Calculated properties

formula; symmetry; case; theory; remark; result; experiment
LuNbSi; #129; -; r²SCAN; -; "density of states within about 0.2 eV of the Fermi level 0.897 states/eV per atom; elastic constant C11 121.6 GPa; elastic constant C12 150.2 GPa; elastic constant C13 72.27 GPa; elastic constant C33 225.4 GPa; elastic constant C44 71.70 GPa"; -
hafnium(IV) nitride; #12; biaxially strained by -0.75% in the (001) plane; LDA; -; volume 12 Å³/atom; unstrained Hf3N4 (I-43d): volume 10.75 Å³/atom (diffraction)
TiNi3Zn2; #123; -; LDA; -; density of states within about 0.2 eV of the Fermi level 0.689 states/eV per atom; -
Ga3Al4P3As4; #160; -; r²SCAN+rVV10; doubtful: it includes the strain energy of another functional's geometry; formation energy -0.6 eV/atom; -
Sc2RuCo; #123; -; SevenNet-0 (machine-learned potential); -; volume 16 Å³/atom; -
LiBaSH; #129; -; HSE; -; calculated band gap 3.1 eV; -
ordered Ta0.5Nb0.5C; #141; -; GGA-PBEsol; -; formation energy -0.7 eV/atom; -
YCu2Sn; #225; -; r²SCAN; -; density of states within about 0.2 eV of the Fermi level 0.256 states/eV per atom; -